First-principles data

MoN [P6₃/mmc]
functional: SevenNet-0 (machine-learned potential)
V/N: 10.2 Å³/atom
observed: MoN (P63mc): volume 10.01 Å³/atom (diffraction)

Hg₅ZnS₂Te₄ [P3m1]
functional: SOGGA
V/N: 29.9 Å³/atom

MgZrNi₂ [P4/mmm], P4/mmm chemical order, 33% hetero-pairs
functional: EAM (force field)
V/N: 16.6 Å³/atom

BeCdSe₂ [I4̄2d]
functional: DFT (LDA)
V/N: 21.0 Å³/atom

Ba₂SrAl₂SnS₉ [P3̄m1]
functional: DFT-r2SCAN
V/N: 22.8 Å³/atom

CrZn [P4/nmm], spins parallel
functional: DFT-r2SCAN
V/N: 12.7 Å³/atom

Ca₂Au₂Ga₃Al [Cm], +3.6% uniaxial deformation along [100]
functional: MACE-MPA-0 (machine-learned potential)
V/N: 20.5 Å³/atom

CdAl₂O₄ [Imma]
functional: DFT-HSE06
V/N: 10.5 Å³/atom

InGaS₃ [P6₁]
functional: DFT-r2SCAN
V/N: 23.9 Å³/atom

Nb6Pt7 [R-3m]
functional: DFT-r2SCAN
V/N: 16.7 Å³/atom

MnCoP₂ [P4/mmm], pressure: 6 GPa
functional: DFT-r2SCAN
V/N: 10.3 Å³/atom

Pb₂SiGe₂ [R3m]
functional: DFT-PBEsol
V/N: 27.8 Å³/atom

C4H9NO4Se [Pc], at 4.5 GPa
functional: PET-MAD-S 1.6+D3(BJ) (machine-learned potential)
V/N: 8.1 Å³/atom

W [Fm-3m]
functional: CHGNet 0.3.0 (machine-learned potential)
V/N: 16.5 Å³/atom
observed: W (Im-3m): volume 15.85 Å³/atom (diffraction)

La₄NiO₈ [Cmmm], -0.5% uniaxial deformation along [001]
functional: DFT-PBEsol
V/N: 13.4 Å³/atom

PbHfN₂ [P4/nmm]
functional: DFT-r2SCAN
V/N: 16.1 Å³/atom

Co₂NiGa₃ [P4/mmm], (001) plane strained biaxially by -1%
functional: MACE-MPA-0 (machine-learned potential)
remark: doubtful: it relaxed to a cell whose proportions differ from the given one's by over 8%
V/N: 12.1 Å³/atom

C₄H₁₂Br₄FeN [F4̄3m]
functional: r²SCAN+D3(BJ)
V/N: 15.0 Å³/atom

BeZn3TeS3 [R3m]
functional: LDA+U
V/N: 18.7 Å³/atom

TlNiRhCl6 [P-31m]
functional: r²SCAN+rVV10
V/N: 25.5 Å³/atom

ZrIrCuAl [F4̄3m]
functional: DFT (LDA)
V/N: 15.0 Å³/atom

GeAsSe [Pnna], (001) plane strained biaxially by +1.5%
functional: PET-MAD-S 1.6+D3(BJ) (machine-learned potential)
V/N: 26.0 Å³/atom
observed: unstrained GeAsSe (Pnna): volume 24.94 Å³/atom (diffraction)

BaCa₂Zn₁₁ [Immm]
functional: DFT-PBEsol
V/N: 18.4 Å³/atom

CsCl-type PuSe
functional: SevenNet-0 (machine-learned potential)
V/N: 23.3 Å³/atom
observed: PuSe (Fm-3m): volume 24.05 Å³/atom (diffraction)